Simulation summary

At the DFT-LDA level, ordered Mo0.5W0.5O2 [P4/mmm, tetragonal] (remark: doubtful: it includes the strain energy of another functional's geometry) shows an energy relative to the composition-weighted average of MoO2 and WO2 in their Fm-3m forms of -7.376 meV/atom. When unstrained TeZn (F-43m) is measured, the highest zone-centre phonon is 176.8 cm⁻¹ (inelastic neutron scattering at room temperature). At the DFT (PBEsol) level, TeZn [F-43m, cubic] (-1% (001) biaxial strain) (remark: without LO-TO splitting) shows a highest phonon wavenumber at q = 0 (without LO–TO splitting) of 185 cm^-1. According to PBEsol+D3(BJ), Ag2C3Cs2Si [Pmm2, orthorhombic] (remark: doubtful: it relaxed to a cell whose proportions differ from the given one's by over 8%) has an electron effective mass m* of 0.60 m_0. At the r2SCAN meta-GGA level, ordered HfSn0.5Ge0.5O4 [C222, orthorhombic] shows a total (electronic + ionic) dielectric constant of 11. At the vdW-DF-cx level, AgBrI3Na3 [Pm-3m, cubic] shows a modulus of rigidity (Hill average) of 11.20 GPa, a Hill Young's modulus EH of 28.96 GPa, a c11 of 48.11 GPa, a c12 of 10.88 GPa and a c44 of 7.87 GPa. At the HISS level, CdCu2SeSnTe3 [Cm, monoclinic] (+3% strain along [010], no Poisson relaxation) shows a calculated E_gap of 1.0 eV. At the r2SCAN meta-GGA level, TaZrMo2P4 [Amm2] shows a ρ(300 K) of 33 μΩ·cm. At the r²SCAN0 level, Al2AuCuSe4 [I-4, tetragonal] shows a calculated E_gap of 2.7 eV.